First-principles data

HgMg3Te2Se2 (Amm2)
functional: SevenNet-0+D3(BJ) (machine-learned potential)
ΔHf: -0.79 eV per atom

LuBiV2O8 (I-4)
functional: HSE06
ΔHf: -2.50 eV per atom

MgIn3 (I4/mmm)
functional: PET-OMAD-S (machine-learned potential)
ΔHf: -0.06 eV per atom

Zn2CdAl3Bi3Te3 (Cm)
functional: AM05
remark: doubtful: it includes the strain energy of another functional's geometry
ΔHf: -0.08 eV per atom

PdCuAl2 (Fm-3m)
functional: HSE06
remark: doubtful: it includes the strain energy of another functional's geometry
ΔHf: -0.65 eV per atom

NiCu2Al (P4/mmm)
functional: r2SCAN
ΔHf: -0.29 eV per atom

Sc2InAlN4 (P3m1)
functional: rSCAN
remark: doubtful: it includes the strain energy of another functional's geometry
ΔHf: -1.31 eV per atom

Mg2Pt3Zn3 (Amm2)
functional: LDA
remark: doubtful: it includes the strain energy of another functional's geometry
ΔHf: -0.61 eV per atom

Cu2InScSe3S (P1)
functional: PBEsol
ΔHf: -0.71 eV per atom

TaRhCu2 (I-4m2)
functional: LDA
remark: doubtful: it includes the strain energy of another functional's geometry
ΔHf: -0.20 eV per atom

KZnHgAlS4 (C2)
functional: r2SCAN
ΔHf: -0.99 eV per atom

HfZr4MoN6 (P3m1)
functional: r2SCAN+SOC
ΔHf: -1.57 eV per atom

Cu2ZnGeSe4 (I-4)
functional: r2SCAN
ΔHf: -0.44 eV per atom

KNa2TlBr4 (P2/m)
functional: SCAN
remark: doubtful: it includes the strain energy of another functional's geometry
ΔHf: -1.70 eV per atom

BeZn3S2Se2 (Amm2)
functional: PBEsol
ΔHf: -0.77 eV per atom

MgCd4Te5 (R3m)
functional: PBEsol
ΔHf: -0.47 eV per atom

Ag2CdGeTe2Se2 (C2)
functional: optPBE-vdW
ΔHf: -0.21 eV per atom

In4NSbAs2 (Pm)
functional: vdW-DF-cx
ΔHf: -0.02 eV per atom

K2MgGeS4 (I-42m)
functional: PET-MAD-S 1.6 (machine-learned potential)
ΔHf: -1.26 eV per atom

InAl2As2Bi (P3m1)
functional: r2SCAN
ΔHf: -0.32 eV per atom

NbPtMo2Se8 (Pmm2)
functional: LDA
remark: doubtful: it includes the strain energy of another functional's geometry
ΔHf: -0.52 eV per atom

Hf2Ru (P4/mmm)
functional: r2SCAN
ΔHf: -0.53 eV per atom

InAl2P2Sb (P3m1)
functional: HSE06
remark: doubtful: it includes the strain energy of another functional's geometry
ΔHf: -0.37 eV per atom

BaMgS2O8 (P-3m1)
functional: PBEsol
ΔHf: -2.24 eV per atom

CuGa3As2Se2 (P-4m2)
functional: LDA
ΔHf: -0.38 eV per atom

Ba2Ni3 (P-3m1)
functional: PET-OMat-S (machine-learned potential)
ΔHf: -0.02 eV per atom

dehydroxylated pyrophyllite (Al2Si4O11) (P-1)
functional: r2SCAN+D3(BJ)
ΔHf: -3.08 eV per atom

Sc2CaSnO6 (R3)
functional: WC
remark: doubtful: it includes the strain energy of another functional's geometry
ΔHf: -2.95 eV per atom

Sr2Ag3In (Cm)
functional: BLYP
remark: doubtful: it includes the strain energy of another functional's geometry
ΔHf: -0.41 eV per atom

Ba2AgSi (R3m)
functional: PBEsol
ΔHf: -0.33 eV per atom

KTaO3 (Cmmm)
functional: PBEsol
ΔHf: -2.71 eV per atom
experiment: KTaO3 (perovskite, Pm-3m): formation enthalpy -1408 kJ/mol (powder, calorimetry)

Ir2Al2Ge (P-3m1)
functional: r2SCAN
ΔHf: -0.63 eV per atom